Computed values

We ran PET-OMAD-S (machine-learned potential) on PbCdSSe [P3m1] and found that its elastic constant C44 is 15.49 GPa, its Poisson's ratio (Hill average) is 0.338, its longitudinal speed of sound in a polycrystal is 3.217 km/s, its transverse speed of sound in a polycrystal is 1.591 km/s and its elastic Debye temperature is 176.1 K.
We ran PET-OMAD-S (machine-learned potential) on In<sub>2</sub>S<sub>2</sub>Te [I4<sub>1</sub>md] and found that its elastic constant C44 is 11.05 GPa, its Poisson's ratio (Hill average) is 0.246, its longitudinal speed of sound in a polycrystal is 2.689 km/s, its transverse speed of sound in a polycrystal is 1.560 km/s and its elastic Debye temperature is 164.3 K.
When CaAgGaAl<sub>2</sub> [I4mm] is calculated with PET-OMat-S (machine-learned potential), the elastic constant C44 is 39.83 GPa, the Poisson's ratio (Hill average) is 0.277, the longitudinal speed of sound in a polycrystal is 4.944 km/s, the transverse speed of sound in a polycrystal is 2.748 km/s and the elastic Debye temperature is 333.6 K.
When ZnBi2SnO6 [R3] is calculated with SevenNet-0 (machine-learned potential), the elastic constant C44 is 27.47 GPa, the Poisson's ratio (Hill average) is 0.355, the longitudinal speed of sound in a polycrystal is 3.803 km/s, the transverse speed of sound in a polycrystal is 1.805 km/s and the elastic Debye temperature is 250.9 K.
When YBiO<sub>2</sub>I<sub>2</sub> [P4mm] is calculated with MACE-MPA-0+D3(BJ) (machine-learned potential), the elastic constant C44 is 14.06 GPa and the Poisson's ratio (Hill average) is 0.231.
When chalcopyrite CuGaTe2 [I-42d] is calculated with DFT (PBEsol), the elastic constant C44 is 35.50 GPa, the Poisson's ratio (Hill average) is 0.296, the longitudinal speed of sound in a polycrystal is 3.902 km/s, the transverse speed of sound in a polycrystal is 2.102 km/s and the elastic Debye temperature is 233.5 K. In experiments on it, the longitudinal speed of sound is 3.817 km/s, the transverse speed of sound is 2.12 km/s (by ultrasonic pulses) and the Debye temperature is 226.2 K (low-temperature limit, T to 0 K).
We ran PET-OMAD-S (machine-learned potential) on InAl5As3Sb3 [P3m1] and found that its elastic constant C44 is 25.69 GPa, its Poisson's ratio (Hill average) is 0.274, its Vickers hardness (empirical estimate) is 4.394 GPa, its longitudinal speed of sound in a polycrystal is 4.648 km/s, its transverse speed of sound in a polycrystal is 2.593 km/s and its elastic Debye temperature is 287.0 K.
We ran DFT (LDA) on In2WO6 [P-31m] and found that its elastic constant C44 is 126.4 GPa, its highest zone-centre vibration of the computed cell is 836.8 cm⁻¹, its Poisson's ratio (Hill average) is 0.299, its longitudinal speed of sound in a polycrystal is 6.592 km/s, its transverse speed of sound in a polycrystal is 3.527 km/s and its elastic Debye temperature is 518.0 K.
We ran DFT (PBEsol) on CdGaSbSe [R3m] and found that its elastic constant C44 is 19.43 GPa, its Poisson's ratio (Hill average) is 0.305, its longitudinal speed of sound in a polycrystal is 3.851 km/s, its transverse speed of sound in a polycrystal is 2.038 km/s and its elastic Debye temperature is 222.8 K.
We ran SevenNet-l3i5 (machine-learned potential) on YHfZr [P3m1] and found that its elastic constant C44 is 11.23 GPa, its Poisson's ratio (Hill average) is 0.387, its longitudinal speed of sound in a polycrystal is 3.609 km/s, its transverse speed of sound in a polycrystal is 1.552 km/s and its elastic Debye temperature is 176.2 K.
We ran PET-MAD-S 1.6 (machine-learned potential) on Na<sub>2</sub>ZrF<sub>6</sub> (sodium hexafluorozirconate(IV)) [P-62m] and found that its elastic constant C44 is 28.21 GPa, its Poisson's ratio (Hill average) is 0.299, its longitudinal speed of sound in a polycrystal is 5.218 km/s, its transverse speed of sound in a polycrystal is 2.794 km/s and its elastic Debye temperature is 415.9 K.
We ran EAM (force field) on AuCu<sub>4</sub> [I4/m] and found that its elastic constant C44 is 41.50 GPa, its Poisson's ratio (Hill average) is 0.413, its longitudinal speed of sound in a polycrystal is 3.329 km/s, its transverse speed of sound in a polycrystal is 1.282 km/s and its elastic Debye temperature is 184.4 K.
When MgPbSnS<sub>3</sub> [P3m1] is calculated with DFT (PBEsol), the elastic constant C44 is 45.78 GPa, the Poisson's ratio (Hill average) is 0.286, the longitudinal speed of sound in a polycrystal is 4.434 km/s, the transverse speed of sound in a polycrystal is 2.429 km/s and the elastic Debye temperature is 286.2 K.
When Sr<sub>2</sub>Au<sub>2</sub>MgO<sub>2</sub>Se<sub>2</sub> [I4/mmm] is calculated with MACE-MPA-0+D3(BJ) (machine-learned potential), the elastic constant C44 is 23.36 GPa, the Poisson's ratio (Hill average) is 0.319, the longitudinal speed of sound in a polycrystal is 3.990 km/s, the transverse speed of sound in a polycrystal is 2.058 km/s and the elastic Debye temperature is 263.9 K.
When SrCaAuGa [R3m] is calculated with SevenNet-l3i5 (machine-learned potential), the elastic constant C44 is 4.64 GPa, the Poisson's ratio (Hill average) is 0.350, the longitudinal speed of sound in a polycrystal is 2.940 km/s, the transverse speed of sound in a polycrystal is 1.414 km/s and the elastic Debye temperature is 145.4 K.
We ran MACE-MPA-0 (machine-learned potential) on SrCaLa<sub>2</sub>Pt [P4/mmm] and found that its elastic constant C44 is 11.08 GPa, its Poisson's ratio (Hill average) is 0.324, its longitudinal speed of sound in a polycrystal is 3.127 km/s, its transverse speed of sound in a polycrystal is 1.597 km/s and its elastic Debye temperature is 156.8 K.
When fluorite-type PtSn<sub>2</sub> is calculated with DFT (r2SCAN), the elastic constant C44 is 24.45 GPa, the Poisson's ratio (Hill average) is 0.380, the longitudinal speed of sound in a polycrystal is 3.674 km/s, the transverse speed of sound in a polycrystal is 1.619 km/s and the elastic Debye temperature is 192.0 K.
We ran MACE-MPA-0 (machine-learned potential) on Cs<sub>2</sub>SnS<sub>2</sub>O<sub>8</sub> [R-3m] and found that its elastic constant C44 is 9.04 GPa, its Poisson's ratio (Hill average) is 0.331, its longitudinal speed of sound in a polycrystal is 2.998 km/s, its transverse speed of sound in a polycrystal is 1.507 km/s and its elastic Debye temperature is 193.9 K.
When Y3ZnAl2 [P4/mmm] is calculated with PET-MAD-S 1.6 (machine-learned potential), the elastic constant C44 is 53.33 GPa, the Poisson's ratio (Hill average) is 0.249, the longitudinal speed of sound in a polycrystal is 4.929 km/s, the transverse speed of sound in a polycrystal is 2.849 km/s and the elastic Debye temperature is 330.1 K.
When In5P2Sb3 [R3m] is calculated with PET-MAD-S 1.6 (machine-learned potential), the elastic constant C44 is 19.93 GPa, the Poisson's ratio (Hill average) is 0.304, the Vickers hardness (empirical estimate) is 3.358 GPa, the longitudinal speed of sound in a polycrystal is 3.841 km/s, the transverse speed of sound in a polycrystal is 2.038 km/s and the elastic Debye temperature is 215.8 K.
We ran MACE-MPA-0 (machine-learned potential) on TiFeNiSi<sub>2</sub> [I-4m2] and found that its elastic constant C44 is 90.27 GPa, its Poisson's ratio (Hill average) is 0.306, its longitudinal speed of sound in a polycrystal is 7.211 km/s, its transverse speed of sound in a polycrystal is 3.813 km/s and its elastic Debye temperature is 537.3 K.
We ran SevenNet-l3i5 (machine-learned potential) on In<sub>3</sub>Sc<sub>2</sub>Au<sub>2</sub>Zn [P-4m2] and found that its elastic constant C44 is 4.46 GPa, its Poisson's ratio (Hill average) is 0.444, its longitudinal speed of sound in a polycrystal is 3.099 km/s, its transverse speed of sound in a polycrystal is 0.982 km/s and its elastic Debye temperature is 122.5 K.
We ran DFT (PBEsol) on HfZr3C2As2 [P3m1] and found that its elastic constant C44 is 148.3 GPa, its Poisson's ratio (Hill average) is 0.284, its longitudinal speed of sound in a polycrystal is 5.957 km/s, its transverse speed of sound in a polycrystal is 3.270 km/s and its elastic Debye temperature is 431.9 K.
We ran MACE-MPA-0 (machine-learned potential) on InB<sub>2</sub>AsSb<sub>2</sub> [P3m1] and found that its elastic constant C44 is 3.11 GPa and its Poisson's ratio (Hill average) is 0.366.